SrLa3Al8 (P3m1, No. 156) by PET-MAD-S 1.6 (machine-learned potential) (remark: without LO-TO splitting) → highest phonon wavenumber at q = 0 (without LO–TO splitting) 245 cm-1
GeSi4C (Imm2, No. 44) by PBEsol (remark: without LO-TO splitting) → highest phonon wavenumber at q = 0 (without LO–TO splitting) 571 cm-1
CB4Cl6O (R3m, No. 160), at a pressure of 1.5 GPa by HSE06+D3(BJ) (remark: without LO-TO splitting) → highest phonon wavenumber at q = 0 (without LO–TO splitting) 2268 cm-1
B4CO4 (I-4, No. 82) by PBEsol (remark: without LO-TO splitting) → highest phonon wavenumber at q = 0 (without LO–TO splitting) 1160 cm-1
Pb2AlTaO6 (Fm-3m, No. 225), -1% (001) biaxial strain by PBEsol (remark: without LO-TO splitting) → highest phonon wavenumber at q = 0 (without LO–TO splitting) 842 cm-1
RbKBi2F8 (C2/m, No. 12) by PET-MAD-S 1.6 (machine-learned potential) (remark: without LO-TO splitting) → highest phonon wavenumber at q = 0 (without LO–TO splitting) 423 cm-1
Ga4PSb3 (P3m1, No. 156), keeping the In4PSb3 lattice by r2SCAN (remark: without LO-TO splitting) → highest phonon wavenumber at q = 0 (without LO–TO splitting) 272 cm-1
Pt2CoAl3 (P4/mmm, No. 123) by PBEsol (remark: without LO-TO splitting) → highest phonon wavenumber at q = 0 (without LO–TO splitting) 353 cm-1
LiCuAl2Se4 (I-4, No. 82) by PBEsol (remark: without LO-TO splitting) → highest phonon wavenumber at q = 0 (without LO–TO splitting) 380 cm-1
γ-indium monoselenide, at a pressure of 4.5 GPa by r2SCAN+D3(BJ) (remark: without LO-TO splitting) → highest phonon wavenumber at q = 0 (without LO–TO splitting) 248 cm-1 [experiment: InSe (gamma (layered), R3m) at ambient pressure: highest zone-centre phonon 227 cm⁻¹ (Raman)]
Ta4CN (I-4m2, No. 119) by PBEsol (remark: without LO-TO splitting) → highest phonon wavenumber at q = 0 (without LO–TO splitting) 698 cm-1
Na2CaSnSTe3 (Cm, No. 8) by r2SCAN (remark: without LO-TO splitting) → highest phonon wavenumber at q = 0 (without LO–TO splitting) 315 cm-1
TiNb3C2P2 (P3m1, No. 156) by PET-MAD-S 1.6 (machine-learned potential) (remark: without LO-TO splitting) → highest phonon wavenumber at q = 0 (without LO–TO splitting) 557 cm-1
ScInTe3 (P2_1/m, No. 11) by optB88-vdW (remark: without LO-TO splitting) → highest phonon wavenumber at q = 0 (without LO–TO splitting) 243 cm-1
In3Al2P4Sb (R3m, No. 160), +1.5% (0001) biaxial strain by PBEsol (remark: without LO-TO splitting) → highest phonon wavenumber at q = 0 (without LO–TO splitting) 422 cm-1
CdRh2In (Fm-3m, No. 225) by PBEsol (remark: without LO-TO splitting) → highest phonon wavenumber at q = 0 (without LO–TO splitting) 194 cm-1
Ag4CuAu3P4 (I-42m, No. 121) by PBEsol (remark: without LO-TO splitting) → highest phonon wavenumber at q = 0 (without LO–TO splitting) 317 cm-1
Ca6SnO8 (Fm-3m, No. 225), at a pressure of 4.5 GPa by PBEsol (remark: without LO-TO splitting) → highest phonon wavenumber at q = 0 (without LO–TO splitting) 533 cm-1
TiIrBi (F-43m, No. 216) by r2SCAN (remark: without LO-TO splitting) → highest phonon wavenumber at q = 0 (without LO–TO splitting) 204 cm-1
Ca3MgO4 (Cmmm), +1.6% uniaxial strain along [001], other dimensions held by PBEsol (remark: without LO-TO splitting) → highest phonon wavenumber at q = 0 (without LO–TO splitting) 512 cm-1
BaAlAs2O8 (P-3m1, No. 164) by PBEsol (remark: without LO-TO splitting) → highest phonon wavenumber at q = 0 (without LO–TO splitting) 922 cm-1
PNO2F6 (Cmmm, No. 65), at a pressure of 1.5 GPa by r2SCAN+D3(BJ) (remark: without LO-TO splitting) → highest phonon wavenumber at q = 0 (without LO–TO splitting) 2459 cm-1
Al5AsSb4 (R3m, No. 160), at a pressure of 1.5 GPa by HSE06 (remark: without LO-TO splitting) → highest phonon wavenumber at q = 0 (without LO–TO splitting) 372 cm-1
ZrSnSSe3 (P3m1, No. 156), at a pressure of 0.5 GPa by HSE06+D3 (remark: without LO-TO splitting) → highest phonon wavenumber at q = 0 (without LO–TO splitting) 320 cm-1